{"compound": "AgAlSSe", "space_group": "I2_12_12_1, #24", "method": "r2SCAN meta-GGA", "volume [Å^3/atom]": 22.8}
{"compound": "HfZrTi2Ni4Ge4", "space_group": "Pm, #6", "method": "r2SCAN meta-GGA", "volume [Å^3/atom]": 15.7}
{"compound": "TiRhCuGa", "space_group": "F-43m, #216", "system": "(111) plane strained biaxially by -1.2%", "method": "r2SCAN meta-GGA", "volume [Å^3/atom]": 13.6}
{"compound": "TiAg2", "space_group": "P6/mmm, #191", "method": "PET-OMat-S (machine-learned potential)", "volume [Å^3/atom]": 17.2}
{"compound": "C2Si3", "space_group": "Cm, #8", "method": "r2SCAN+rVV10", "volume [Å^3/atom]": 11.8}
{"compound": "LaAu2GeSi", "space_group": "I4mm, #107", "method": "r2SCAN+SOC", "volume [Å^3/atom]": 20.1}
{"compound": "Ba2SSe", "space_group": "R3m", "method": "PET-OMAD-S (machine-learned potential)", "volume [Å^3/atom]": 33.5}
{"compound": "Ba2InO3Br", "space_group": "P4/nmm", "system": "-2% biaxial strain in the (001) plane", "method": "PET-OMat-S (machine-learned potential)", "volume [Å^3/atom]": 21.2}
{"compound": "hafnium monoboride", "space_group": "Cmcm, #63", "method": "r2SCAN meta-GGA", "volume [Å^3/atom]": 12.9}
{"compound": "NbCu2Ag", "space_group": "P4/mmm, #123", "method": "DFT (PBEsol)", "volume [Å^3/atom]": 14.3}
{"compound": "Ca3MgTe4", "space_group": "Pm-3m, #221", "method": "r2SCAN meta-GGA", "volume [Å^3/atom]": 31.2}
{"compound": "Ba3MgO", "space_group": "Pm-3m, #221", "method": "r2SCAN meta-GGA", "volume [Å^3/atom]": 34.9}
{"compound": "CuAu-ordered copper aluminium diselenide", "method": "DFT-LDA", "volume [Å^3/atom]": 20.2, "experiment": "CuAlSe2 (I-42d): volume 21.54 Å³/atom (diffraction)"}
{"compound": "TiIrCu4", "space_group": "F-43m", "method": "r2SCAN-L", "volume [Å^3/atom]": 12.7}
{"compound": "Sr2HfZrO6", "space_group": "Cm, #8", "method": "DFT (PBEsol)", "volume [Å^3/atom]": 15.0}
{"compound": "RhCu2Ag2", "space_group": "C2/m, #12", "method": "AM05", "volume [Å^3/atom]": 13.9}
{"compound": "Ti3TaGe2", "space_group": "P2/m, #10", "method": "HSE12s+SOC", "volume [Å^3/atom]": 15.9}
{"compound": "InAl3PSb3", "space_group": "R3m, #160", "method": "CAM-B3LYP+SOC", "volume [Å^3/atom]": 28.1}
{"compound": "HfZr2SiO8", "space_group": "I-42m, #121", "system": "5 GPa", "method": "CAM-B3LYP", "volume [Å^3/atom]": 10.5}
{"compound": "Pb5SeTe4", "space_group": "C2/m, #12", "system": "(010) plane strained biaxially by +2%", "method": "DFT-LDA", "volume [Å^3/atom]": 32.6}
{"compound": "Zr6AgGa", "space_group": "Pm-3, #200", "method": "r2SCAN meta-GGA", "volume [Å^3/atom]": 21.0}
{"compound": "V4WC4", "space_group": "I4/m, #87", "method": "HSE06 hybrid DFT", "volume [Å^3/atom]": 9.8}
{"compound": "TlVF6", "space_group": "R-3m, #166", "method": "r2SCAN meta-GGA", "volume [Å^3/atom]": 15.4}
{"compound": "CsRbNa2S2", "space_group": "P4mm, #99", "method": "r2SCAN+D3(BJ)", "volume [Å^3/atom]": 28.4}